Simulation summary

ZnZr6Sb2 (space group P-62m), at 3 GPa; vdW-DF2; mean atomic volume 22.8 A^3/atom
Cu4Sb4Se3STe4 (space group Pm), -1% biaxial strain in the (001) plane; rev-vdW-DF2; mean atomic volume 25.3 A^3/atom
Sc3O4Br (space group P4/mmm); DFT-PBEsol; mean atomic volume 14.1 A^3/atom
Sn4Zn2Ba3 (space group C2/m), -1% biaxial strain in the (001) plane; SevenNet-l3i5 (machine-learned potential); mean atomic volume 33.1 A^3/atom
CrN2 (space group P-6m2); SCAN; mean atomic volume 7.8 A^3/atom
C5FeO5 (space group C2/c), at 0.5 GPa; rVV10; mean atomic volume 14.6 A^3/atom [measured: C5FeO5 (C2/c) at ambient pressure: volume 16.01 Å³/atom (diffraction)]
NiPt2Fe4Mn (space group Pm); DFT-PBEsol (remark: doubtful: it relaxed to a cell whose proportions differ from the given one's by over 8%); mean atomic volume 12.4 A^3/atom
PtCo3Fe (space group P2_1/m), at 8 GPa; DFT-PBEsol; mean atomic volume 11.3 A^3/atom